Simulation summary

| Formula | Symmetry | System | Functional | Remark | Result | experiment |
|---|---|---|---|---|---|---|
| Sc3InN4 | P-43m | -1% biaxial strain in the (111) plane | PBE | - | average volume per atom 14.8 Å³ per atom | - |
| tetragonal LuPtNiSi₂ | I4mm, no. 107 | - | revPBE | - | N(E) within ~0.2 eV of E_F 0.433 states/eV per atom | - |
| tetragonal gallium antimonide (GaSb) | P4/nmm, no. 129 | - | r2SCAN | - | N(E) within ~0.2 eV of E_F 0.465 states/eV per atom; average v_F 8.961 10⁵ m/s | - |
| tetrataenite (NiFe) | - | started as P4/mmm | LDA | - | net magnetic moment μ 1.50 μ_B/atom | Fe0.5Ni0.5 (alloy, Fm-3m): saturation moment per atom = 1.69 μB (experimental value quoted from Swartzendruber et al.) |
| Co2AlPb2 | P-3m1 | -1% biaxial strain in the (0001) plane | MACE-MPA-0 (machine-learned potential) | doubtful: it relaxed to a cell whose proportions differ from the given one's by over 8% | average volume per atom 20.6 Å³ per atom | - |
| orthorhombic SnSi₃O₈ | Pmmm, no. 47 | +2% biaxial strain in the (001) plane | PBE0@PBE | - | theoretical energy gap 5.25 eV | - |
| rhombohedral Ga₂SbCl | R3̄m, no. 166 | - | PET-MAD-S 1.6 (machine-learned potential) | - | average volume per atom 24.4 Å³ per atom | - |
| trigonal TiSi₃O₈ | P3m1, no. 156 | - | r2SCAN | doubtful: it includes the strain energy of another functional's geometry | enthalpy of formation -3.06 eV per atom | - |
| trigonal AlLuO₃ | P3m1, no. 156 | - | SevenNet-0 (machine-learned potential) | - | average volume per atom 12.4 Å³ per atom | - |
| LiSrGaP2 | I-4m2 | +2% uniaxial strain along [110], other dimensions held | PBE | - | theoretical energy gap 0.69 eV | - |
| monoclinic Cd₂Mn₃O₈ | C2/m, no. 12 | -1.5% biaxial strain in the (010) plane | LDA | - | maximum distance from O to its first-shell neighbors 1.963 angstrom; out-of-plane strain ε_⊥ for the (010) orientation 1.247 % | - |
| orthorhombic Ge₅Sn₇ | Pmm2, no. 25 | - | GFN1-xTB (tight binding) | without LO-TO splitting | ω_max(Γ) 231 cm^-1 | - |
| trigonal iron ditelluride (FeTe₂) | P3̄m1, no. 164 | - | rev-vdW-DF2 | not the ground state | volumetric mass density 7.543 g/cm^3; mean nearest-neighbour distance 2.571 angstrom; a 3.710 angstrom; c-axis length 5.743 angstrom; minimum pair distance r_min around Fe sites 2.571 angstrom | FeTe2 (Pnnm): density = 8.094 g/cm³ (300 K) |
| hexagonal Zr₃O | P6₃22, no. 182 | -1% uniaxial strain along [11-20] | PBE | - | average volume per atom 18.0 Å³ per atom | unstrained Zr3O (R-3c): volume = 17.83 Å³/atom (diffraction) |
| trigonal InBN₂ | P3m1, no. 156 | - | PET-OMat-S (machine-learned potential) | without LO-TO splitting | ω_max(Γ) 1190 cm^-1 | - |
| monoclinic CrMoB₈ | C2/m, no. 12 | - | PBEsol | - | shortest Mo–neighbor distance in the first coordination shell 2.166 angstrom; maximum distance from Mo to its first-shell neighbors 2.295 angstrom | - |
| layered hexagonal aluminum nitride | P6₃/mmc, no. 194 | - | mBJ | - | theoretical energy gap 4.45 eV | AlN (wurtzite, P63mc): band gap = 6.1 eV (0 K) |
| ScAlN2 | P3m1 | - | PET-MAD-S 1.6 (machine-learned potential) | - | enthalpy of formation -1.69 eV per atom | - |
| D022 TiAl3 | I4/mmm | - | LDA | without LO-TO splitting | ω_max(Γ) 357 cm^-1 | - |
| monoclinic Ta₅NbC₃ | Cm, no. 8 | - | PET-MAD-S 1.6 (machine-learned potential) | without LO-TO splitting | ω_max(Γ) 645 cm^-1 | - |
| monoclinic NaLiAs₂Se₄ | Cm, no. 8 | - | WC | doubtful: it includes the strain energy of another functional's geometry | enthalpy of formation -0.52 eV per atom | - |
| Nb4AlC3 | P63/mmc | +1.5% uniaxial strain along [1-100], other dimensions held | PBE | - | theoretical energy gap 0.00 eV | unstrained Nb4AlC3 (Ti4AlN3 type, P63/mmc): band gap = 0 eV (metallic, no gap) |
| hexagonal NaZn₂ | P6/mmm, no. 191 | at 4 GPa | PW91 | doubtful | average v_F 9.518 10⁵ m/s | - |
| trigonal In₄SeS₃ | P3̄m1, no. 164 | P-3m1 order with 17% unlike pairs | r²SCAN+D3(BJ) | - | enthalpy of formation -0.72 eV per atom | - |
| monoclinic Ta₃NbAs₃P | C2, no. 5 | - | SCAN | doubtful: the gap is so narrow that the bands may be crossed or inverted | theoretical minimum direct energy gap 0.033 eV | - |
| K2NiF4-type distrontium ruthenate | - | +1% uniaxial strain along [100] | PET-OMat-S (machine-learned potential) | - | average volume per atom 14.1 Å³ per atom | unstrained Sr2RuO4 (I4/mmm): volume = 13.55 Å³/atom (100 K, diffraction) |
| lead sulfide (PbS) | - | isolated sheet, on the lattice of SnS | PBE | - | ionization potential (IP) 4.23 eV | - |
| monoclinic Li₆S₂HBr | C2, no. 5 | - | PBEsol | doubtful | b 5.843 angstrom | - |
| rhombohedral MgCr₄S₈ | R3m, no. 160 | - | PBE | - | net magnetic moment μ 0.77 μ_B/atom | - |
| cubic Pd₄SnN₄ | P4̄3m, no. 215 | - | PBE | - | N(E) within ~0.2 eV of E_F 0.953 states/eV per atom | - |
| Ta2O5 | Pmmn | - | BLYP | - | enthalpy of formation -3.08 eV per atom | Ta2O5 (phase not stated): formation enthalpy = -489 kcal/mol (298 K) |
| monoclinic MgZn₄O₅ | C2/m, no. 12 | -1.5% biaxial strain in the (001) plane | r2SCAN | - | energy difference ΔE with respect to the unstrained lattice 4.182 meV per atom; average in-plane stress (tensile positive) -4.753 GPa | - |